Computed values

With PBEsol, we obtain for tetragonal EuSrVO4 (space group I4mm) a lattice constant a of 3.781 Å, a lattice constant c of 12.39 Å, a density of 6.648 g/cm³, a mean distance to the nearest neighbour of 2.068 Å, a shortest distance from V to its first shell of neighbours of 1.891 Å and a longest distance from V to its first shell of neighbours of 2.036 Å.

With r²SCAN, we obtain for cubic V6SiAs (space group Pm-3) (remark: doubtful: it includes the strain energy of another functional's geometry) a formation energy of -0.5 eV/atom.

With vdW-DF2, we obtain for MgCdZn4O6 (space group Cm) a mean electron effective mass of 0.19 m_e.

With r²SCAN, we obtain for monoclinic Ta2Nb4C3 (space group C2/m) (ordering with C2/m symmetry, 50% of pairs unlike) a density of states within about 0.2 eV of the Fermi level of 0.270 states/eV per atom.

Calculations on In4Ga2Sb3As3 (space group Cm) with PET-OMAD-S (machine-learned potential) yield an elastic Debye temperature of 219.8 K.

With Stillinger-Weber (force field), we obtain for Zn2SeTe (space group P3m1) a bulk modulus of 78 GPa.

With PBEsol, we obtain for trigonal ordered Ga0.5Al0.5Sb (space group P3m1) a lowest optical phonon at the zone centre (negative if imaginary) of 41.37 cm⁻¹.

Calculations on tetragonal Ga2Al2SbAs3 (space group P-4m2) with HSE06@PBE yield a computed band gap of 1.4 eV.

Calculations on spinel CdIn2O4 (space group Fd-3m) with PBEsol yield a volume of 14 Å³/atom. In experiments on it, the volume is 13.75 Å³/atom (diffraction).

Calculations on trigonal ordered Si0.5Ge0.5 (space group P3m1) (under biaxial strain of -0.8% in the (0001) plane) with PBEsol yield a lowest optical phonon at the zone centre (negative if imaginary) of 53.29 cm⁻¹.

With HSE06, we obtain for CuAu-I ordered In0.5Ga0.5As (+1.5% (001) biaxial strain, out-of-plane dimension fixed) a computed band gap of 0.2 eV. Experiment gives In0.5Ga0.5As (alloy, F-43m) a band gap of 0.72 eV (polycrystal, 300 K, direct, n = 5e16 to 2.5e18 cm-3, photoconductivity).

Calculations on rhombohedral AgGaO2 (space group R3m) with PW91 (remark: doubtful) yield a density of states within about 0.2 eV of the Fermi level of 0.218 states/eV per atom.

With vdW-DF-cx, we obtain for TiVSi2 (space group Immm) a density of states within about 0.2 eV of the Fermi level of 0.631 states/eV per atom and a mean Fermi velocity of 4.140 10⁵ m/s.

With PBEsol, we obtain for orthorhombic ordered Hf0.25Zr0.75O2 (space group Amm2) (under biaxial strain of -1% in the (010) plane) a volume of 11 Å³/atom.

With PET-OMAD-S (machine-learned potential), we obtain for tetragonal In6AlP5As2 (space group I4mm) a volume of 21 Å³/atom.

Calculations on tetragonal TiRu2Al (space group P4/mmm) (+1% uniaxial deformation along [001]) with PBEsol yield a volume of 14 Å³/atom.

With SevenNet-l3i5 (machine-learned potential), we obtain for FeCoAu (space group Pmm2) (remark: without LO-TO splitting) a highest zone-center phonon frequency of 275 cm-1.

Calculations on Al5P3As2 (space group R3m) with PET-OMat-S (machine-learned potential) yield a shear modulus (Hill average) of 43.54 GPa, a Young's modulus (Hill average) of 109.5 GPa, a Poisson's ratio (Hill average) of 0.258, a Vickers hardness (empirical estimate) of 6.575 GPa, a longitudinal speed of sound in a polycrystal of 6.827 km/s and a transverse speed of sound in a polycrystal of 3.899 km/s.

Calculations on tetragonal Ca2CuO2Cl2 (space group I4/mmm) (+2% (001) biaxial strain, out-of-plane dimension fixed) with LDA (remark: doubtful) yield a mean in-plane stress, positive in tension of 5.145 GPa.

With rev-vdW-DF2, we obtain for monoclinic SrSnO2 (space group P21/m) a formation energy of -2.2 eV/atom.

With WC, we obtain for A15 Nb3Al a formation energy of -0.2 eV/atom. As measured, it has a formation enthalpy of -77 kJ/mol (powder, 298 K, Knudsen effusion vapour pressure).

Calculations on zinc blende InN with PBEsol yield a bulk modulus of 136 GPa. Experimentally, InN (wurtzite, P63mc) has a bulk modulus of 139 GPa (from measured elastic constants).

With PBE, we obtain for monoclinic In4GaAlN6 (space group Cm) (-2% uniaxial deformation along [001]) a computed smallest direct gap of 0.490 eV.

With PBEsol, we obtain for Pb2ZrTiO6 (space group P4mm) a volume of 13 Å³/atom.

Calculations on WMoSe2Te2 (space group Cm) (+1.2% uniaxial strain along [010]) with LDA yield a mean electron effective mass of 0.53 m_e.

With PBEsol, we obtain for orthorhombic FeCo2Ni (space group Pmmm) a density of states within about 0.2 eV of the Fermi level of 1.111 states/eV per atom, a mean Fermi velocity of 2.587 10⁵ m/s, a spin polarisation near the Fermi level of -66.64 % and a largest spin moment on one atom of 2.463 μB.

Calculations on trigonal WRe3Se3Te5 (space group P3m1) with rev-vdW-DF2 yield a density of states within about 0.4 eV of the Fermi level of 0.654 states/eV per atom, a spin polarisation near the Fermi level of 5.71 % and a largest spin moment on one atom of 0.378 μB.

Calculations on tetragonal LaYAl2O6 (space group I-42m) (-3.6% uniaxial deformation along [100]) with PBE yield a mean electron effective mass of 0.62 m_e.

With B3PW91, we obtain for monoclinic K4AgAuSbAs (space group Cm) (+1.5% (001) biaxial strain, out-of-plane dimension fixed) a computed band gap of 2.0 eV.

With HSE06, we obtain for cubic Ba2TiPbO6 (space group Fm-3m) a computed smallest direct gap of 3.048 eV.

With MACE-MPA-0+D3(BJ) (machine-learned potential), we obtain for tetragonal LaAgTi2O6 (space group P4/mmm) (+3.6% (001) biaxial strain, out-of-plane dimension fixed) an energy relative to the unstrained cell of 38.61 meV/atom and a mean in-plane stress, positive in tension of 13.18 GPa.

Calculations on cubic Li2PdIn (space group F-43m) (at 5 gigapascals) with r²SCAN yield a volume of 15 Å³/atom.